TbFe6Ge6 (Cmcm): calculated and measured properties

### Volume
| source | value | notes |
|---|---|---|
| r2SCAN | 14.28 Å³/atom | calculated |
| PBE | 14.24 Å³/atom | calculated |
| measured | 14.19 Å³/atom | diffraction |